In the lab, In3PAs2 (alloy, F-43m) shows a band gap of 0.7 eV (0 K, transmission edge and photoluminescence). We ran LAK on In3PAs2 (P63mc) and found that its computed bandgap is 0.85 eV.
When La₂Ru₄ZnSn₃ (#115) is calculated with HSE12s+SOC, the computed bandgap is 0.00 eV.
When Pb₃Zn₂Se₅ (#160) (ε_biax = +2% in the (0001) plane, all other strains zero) is calculated with DFT-HSE06, the computed bandgap is 1.35 eV.
When LaScPt₂Zn (#119) ((001)-plane biaxial strain: +1.5%) is calculated with HSEsol, the computed bandgap is 0.00 eV.
Measurements on GaAs0.75Sb0.25 (alloy, F-43m) find a band gap of 1.08 eV (film, 300 K, photoemission). When ordered GaAs₀.₇₅Sb₀.₂₅ (#38) is calculated with DFT-PBEsol, the computed bandgap is 0.00 eV.
We ran DFT-r2SCAN on KCdCl₂Br (#123) and found that its computed bandgap is 2.13 eV.
When LiMn₃S₄F₂ (#164) (ε_[112̄0] = +2%, uniaxial) is calculated with r2SCAN+rVV10, the computed bandgap is 0.00 eV.
When ordered Sr₀.₅Ca₀.₅O (#141) is calculated with HSE12, the computed bandgap is 5.48 eV.
When Ba₄AsSe₂I (#10) is calculated with B3LYP, the computed bandgap is 1.52 eV.
We ran DFT-HSE06 on In₆GaSbAs₆ (#160) and found that its computed bandgap is 0.24 eV.
We ran PBE0-1/3+SOC on BiTeF (#186) ((0001)-plane biaxial strain: -2%) and found that its computed bandgap is 2.22 eV.
We ran HSE06@PBE on LiBeAs (#129) and found that its computed bandgap is 1.64 eV.
We ran DFT-HSE06 on MgLu2O4 (Cmce) and found that its computed bandgap is 5.41 eV.
When BNbO4 (I-4) is calculated with DFT-PBEsol, the computed bandgap is 4.48 eV.
When NbVB2 (Pmc21) is calculated with DFT-r2SCAN, the computed bandgap is 0.00 eV.
We ran DD-RSH-CAM on AsOBr (#129) (in the SbOBr lattice) and found that its computed bandgap is 1.72 eV.